Calculated properties

Calculations on CS14 [R-3m] (at 1.5 GPa) with vdW-DF-cx (remark: without LO-TO splitting) yield a highest Γ-point phonon frequency of 1504 cm-1.
Calculations on Zn<sub>2</sub>Ni<sub>3</sub>CoSc<sub>6</sub> [I4mm] (+1.6% equibiaxial strain in (001)) with optB86b-vdW yield a density of electronic states g(E) within roughly 0.4 eV on either side of the Fermi level of 0.726 states/eV per atom.
Calculations on Y2ZnTiO6 [R-3] with MS-B86bl yield a formation energy of -2.86 eV per atom.
Calculations on CdSc3N [Pm-3m] with HSE06 hybrid DFT yield a formation energy of -1.10 eV per atom.
Calculations on PbCo<sub>2</sub>LaSi [I4mm] with r2SCAN meta-GGA yield a cell volume per atom of 18.9 A^3/atom.
With r2SCAN meta-GGA, we obtain for Co<sub>5</sub>NiTi [P4/mmm] (remark: doubtful) a net magnetic moment μ of 1.16 μB per atom.
Calculations on Zr<sub>2</sub>As [I4/mmm] (ε = +2% along [001], all other strain components zero) with DFT-LDA yield a density of electronic states g(E) within roughly 0.2 eV on either side of the Fermi level of 0.626 states/eV per atom.
Calculations on Al<sub>2</sub>Co<sub>2</sub>Ti [I4/mmm] (at 4 GPa) with PBEsol+SOC yield a net magnetic moment μ of 0.50 μB per atom.
Calculations on SnCu<sub>2</sub>MnTe<sub>3</sub>Se [Cm] with HSEsol yield a highest spin magnetic moment among all atomic sites of 4.507 μB.
Calculations on Rh<sub>2</sub>BaP<sub>2</sub> [I4/mmm] with HISS (remark: without LO-TO splitting) yield a highest Γ-point phonon frequency of 427 cm-1.
With PET-MAD-S 1.6 (machine-learned potential), we obtain for ordered BeCd<sub>0.25</sub>Zn<sub>0.75</sub>Se<sub>2</sub> [P3m1] a formation energy of -0.83 eV per atom.
Calculations on chalcopyrite ZnGeN<sub>2</sub> ((001) plane strained biaxially by +1%, remaining dimensions unchanged) with GGA-PBEsol yield an elastic strain energy of 2.183 meV per atom and a half-trace of the in-plane stress tensor (compression negative) of 3.819 GPa.
With DFT-LDA, we obtain for Ga<sub>2</sub>Cd<sub>3</sub> [P-3m1] a formation energy of 0.14 eV per atom.
With OFR2, we obtain for C40 TaGe<sub>2</sub> a cell volume per atom of 15.9 A^3/atom. Experiment gives it a volume of 15.79 Å³/atom (diffraction).
With r2SCAN meta-GGA, we obtain for Zr<sub>6</sub>CSb [R-3] a phonon resistivity ρ<sub>ph</sub> perpendicular to c at T = 300 K of 67.06 μΩ·cm, a c-axis ρ<sub>e</sub>-ph at 300 K of 56.91 μΩ·cm, a total EPC strength λ of 0.276 and a conduction-electron mean free path at 300 K of 5.203 nm.
Calculations on Al<sub>2</sub>NP [P-4m2] with vdW-DF3-opt2 (remark: doubtful) yield a directionally averaged hole effective mass (harmonic mean) of 0.488 m_0.
With r2SCAN meta-GGA, we obtain for GaBNSb [P3m1] ((0001) plane strained biaxially by +3.6%, remaining dimensions unchanged) a bulk resistivity at room temperature of 57.4 μΩ·cm.
Calculations on Al<sub>4</sub>CuTi [Amm2] with GGA-PBEsol yield a cell volume per atom of 14.8 A^3/atom.
With GGA-PBEsol, we obtain for BeCsAs [C2/m] a computed direct band gap of 1.655 eV.
Calculations on Al<sub>5</sub>P<sub>2</sub>As<sub>2</sub>Bi [R3m] (-1% equibiaxial strain in (0001)) with r2SCAN+SOC yield a density of electronic states g(E) within roughly 0.2 eV on either side of the Fermi level of 0.070 states/eV per atom.
With r2SCAN meta-GGA, we obtain for AlB<sub>2</sub>P<sub>2</sub>As [Imm2] a formation energy of -0.25 eV per atom.
With GGA-PBEsol, we obtain for In<sub>4</sub>CdP<sub>4</sub>Se [R3m] an average electron effective mass of 0.04 m_0.
Calculations on CoKO<sub>2</sub> [P4/nmm] with PBEsol+DMFT (remark: not the ground state) yield a largest long-lived d-shell local moment in the paramagnetic state of 3.651 μB and a largest instantaneous d-shell magnetic moment of 3.690 μB.
With WC, we obtain for BaGe<sub>2</sub>Sn<sub>3</sub> [P6/mmm] a density of electronic states g(E) within roughly 0.2 eV on either side of the Fermi level of 0.469 states/eV per atom.
With HSE06+BSE, we obtain for CsO<sub>3</sub>I [R3m] a binding energy E<sub>b</sub> of the lowest-energy direct exciton of 0.904 eV, a lowest bright exciton energy of 3.658 eV and a 589 nm refractive index with excitonic contributions included of 1.949.
Calculations on ordered Ta<sub>1.5</sub>Nb<sub>1.5</sub>C<sub>2</sub> [Amm2] with r2SCAN meta-GGA yield a density of electronic states g(E) within roughly 0.4 eV on either side of the Fermi level of 0.409 states/eV per atom, a frequency of the highest optical mode at Γ in the computed cell of 558.4 cm-1 and an E<sub>mix</sub> (ref. Nb<sub>3</sub>C<sub>2</sub> and Ta<sub>3</sub>C<sub>2</sub>, both P4/mbm) of 0.723 meV per atom.
With r2SCAN meta-GGA, we obtain for HfPdPtAu [F222] a cell volume per atom of 16.6 A^3/atom.
Calculations on RuPtO4 [Cmmm] with MS0 yield a net magnetic moment μ of 0.16 μB per atom.
Calculations on RuTaAs [F-43m] with LAK yield a formation energy of -0.53 eV per atom.
Calculations on Sc2SbBi [P63/mmc] (+0.5% biaxial strain in the (0001) plane) with HSE06 hybrid DFT yield a density of electronic states g(E) within roughly 0.2 eV on either side of the Fermi level of 0.142 states/eV per atom, an elastic strain energy of 0.472 meV per atom and a half-trace of the in-plane stress tensor (compression negative) of 0.541 GPa.
With HSE06 hybrid DFT, we obtain for Ba2LaRuO6 [R-3] (+2% uniaxial strain along [11-20], other dimensions held) (remark: not the ground state) a mean nearest-neighbour (NN) spacing of 2.165 angstrom, a minimum first-shell distance around Ba of 2.797 angstrom and a largest Ba–ligand distance in the first coordination shell of 3.189 angstrom.
Calculations on Al6PAs5 [P-4m2] (at 3 GPa) with r2SCAN meta-GGA yield a lattice parameter a of 3.944 angstrom, a length of lattice vector c of 16.72 angstrom, a crystal density of 3.624 g/cm^3, a mean nearest-neighbour (NN) spacing of 2.410 angstrom, a minimum first-shell distance around As of 2.423 angstrom and a largest As–ligand distance in the first coordination shell of 2.424 angstrom.